How well do first-principles methods describe laurionite-type Pb(OH)I?

Volume: calculated: DFT-HSE06 22.37 Å³/atom; DFT-r2SCAN 22.11 Å³/atom; r²SCAN+rVV10 21.35 Å³/atom; DFT-PBE 22.85 Å³/atom; SevenNet-0 (machine-learned potential) 23 Å³/atom; DFT-PBEsol 20.98 Å³/atom | lab: 21.56 Å³/atom (diffraction)
Density: calculated: DFT-HSE06 6.517 g/cm³; DFT-r2SCAN 6.59 g/cm³; r²SCAN+rVV10 6.83 g/cm³; DFT-PBE 6.38 g/cm³ | lab: 6.827 g/cm³ (iodolaurionite, single crystal, 288 K, specific gravity)